PBEsol run on InGaSb2 in P3m1 finished: lowest ω_opt(Γ) (< 0 if imaginary) = 29.20 cm-1
PBE run on monoclinic ordered Ga0.5Al0.5Sb in Cm, monoclinic, +2.25% [100]/[010] shear strain finished: N(E) within ~0.2 eV of EF = 0.400 states/eV per atom, mean Fermi velocity ⟨vF⟩ = 9.185 10⁵ m/s, strain energy = 1.621 meV per atom, tangential stress = 0.928 GPa
revPBE run on cubic ZnCr2O4 (zinc chromite) in Fd-3m, cubic, spin polarization neglected (remark: doubtful: it includes the strain energy of another functional's geometry) finished: ΔE vs. ferromagnetic start = 1615 meV per Cr atom
HSE06 run on orthorhombic Li3TaO4 (trilithium tantalate) in Pmn2_1, orthorhombic finished: theoretical direct band gap = 7.247 eV [experimental value: Li3TaO4 (alloy, Fm-3m): smallest direct gap 4.95 eV (diffuse reflectance)]
PBEsol run on matlockite-type SrFBr in P4/nmm (remark: without LO-TO splitting) finished: highest optical phonon frequency at Γ = 288 cm-1
PBE run on trigonal HfNb2C2Si in P3m1, trigonal finished: E_f = -0.62 eV/atom
optB88-vdW run on cubic Sn2LaNbO6 in Fm-3m, cubic finished: electron effective mass m* = 0.27 m_e
PET-MAD-S 1.6 (machine-learned potential) run on tetragonal Co2NI in P-4m2, tetragonal finished: mean atomic volume = 15.9 Å³ per atom
Stillinger-Weber (force field) run on Hg6SSe2Te3 in P3m1, +1.8% shear strain between [0001] and [1-100] finished: strain energy = 0.465 meV per atom, tangential stress = 0.266 GPa
LDA run on layered lithium niobite, (0001) in-plane biaxial strain of +1% finished: average ε∞ = 8.761, n∞ (orientational average) = 2.960
PBEsol+D3(BJ) run on orthorhombic As3N5 in Imm2, orthorhombic, +2.4% (100) biaxial strain, out-of-plane dimension fixed finished: electron effective mass m* = 0.29 m_e
PBEsol run on NiCl2, sheet finished: IP = 6.33 eV
PBEsol run on tetragonal Li5TiNAs2 in P4/mmm, tetragonal finished: mean atomic volume = 13.4 Å³ per atom
r2SCAN run on orthorhombic WGeSi in Ibam, orthorhombic, under uniaxial strain of +1.2% in the [010] direction finished: first-shell Si bond distance (max.) = 2.750 Å, average transverse strain = -0.153 %
PET-OMAD-S+D3(BJ) (machine-learned potential) run on trigonal InGa3Se3S in P3m1, trigonal finished: modulus of rigidity (Hill average) = 21.52 GPa, Young's modulus (Voigt–Reuss–Hill average) = 54.41 GPa, c11 = 91.62 GPa, c12 = 31.24 GPa, c13 = 15.86 GPa, c33 = 53.99 GPa
HSE06@PBE run on PbPSe3, isolated sheet finished: IP = 5.90 eV
PBE run on orthorhombic Cs2Au2Br5Cl in Fmm2, orthorhombic, (001) in-plane biaxial strain of -3% finished: first-shell Cs bond distance (max.) = 4.058 Å, out-of-plane strain normal to (001) = 1.852 %
r2SCAN run on tetragonal InAgTe2 in P-42_1m, tetragonal, +4.5% (100) biaxial strain, out-of-plane dimension fixed finished: nearest-neighbor distance averaged over all atoms = 2.875 Å, shortest bond length from In to its first coordination sphere = 3.018 Å, first-shell In bond distance (max.) = 3.236 Å
PBE run on trigonal InGaAlN3 in P3m1, trigonal finished: harmonic average of the effective mass of holes over crystal directions = 0.523 m_e
PBE run on orthorhombic TaNbMo2P4 in Imm2, orthorhombic, (100) in-plane biaxial strain of -0.8% finished: N(E) within ~0.2 eV of EF = 0.483 states/eV per atom, strain energy = 2.559 meV per atom, direction-averaged in-plane stress σip (positive for tension) = -3.217 GPa
RPBE run on Cs2HfTiBr6 in P-3m1 finished: E_f = -1.63 eV/atom
revPBE run on cubic Mo2Al in Fm-3m, cubic finished: theoretical band gap Eg = 0.00 eV
SevenNet-l3i5 (machine-learned potential) run on GdGaO3 in R3c (remark: without LO-TO splitting) finished: highest optical phonon frequency at Γ = 644 cm-1
PBE0@PBE run on PbZnSSe in P3m1, -1.5% uniaxial strain along [1-100] (remark: doubtful: the step to a band edge, which was taken from another method's bands, may not hold here) finished: theoretical band gap Eg = 1.19 eV
r2SCAN run on orthorhombic ordered Ta0.5Nb0.5P in Imm2, orthorhombic finished: mean atomic volume = 15.9 Å³ per atom
EAM (force field) run on fcc elemental ruthenium finished: Debye temperature from elastic constants = 573.6 K [experimental value: Ru (P63/mmc): Debye temperature 600 K (0 K)]
PET-OMat-S (machine-learned potential) run on α-tungstia in P4/nmm, tetragonal, under uniaxial strain of +2.25% in the [001] direction finished: mean atomic volume = 14.5 Å³ per atom [experimental value: unstrained WO3 (P4/nmm): volume 13.83 Å³/atom (diffraction)]
revPBE run on NbS2 (niobium(IV) sulfide), isolated sheet, fixed MoS2 cell finished: N(E) within ~0.4 eV of EF = 0.477 states/eV per atom
PW91 run on tetragonal BaCoPtAs2 in I-4m2, tetragonal, fixed BaCoNiAs2 cell (remark: doubtful) finished: largest atomic spin magnetic moment = 0.944 μ_B
PBEsol run on ZnGeN2 in R3m, -1% uniaxial strain along [0001] finished: average transverse strain = 0.215 %
WC run on tetragonal Co2ZrSi2 in I4/mmm, tetragonal, uniaxial strain ∥ [110]: -2.25%, transverse dimensions constant finished: N(E) within ~0.2 eV of EF = 0.467 states/eV per atom
PBE run on Pb3HfZrTiO9 in P3m1 finished: theoretical band gap Eg = 2.79 eV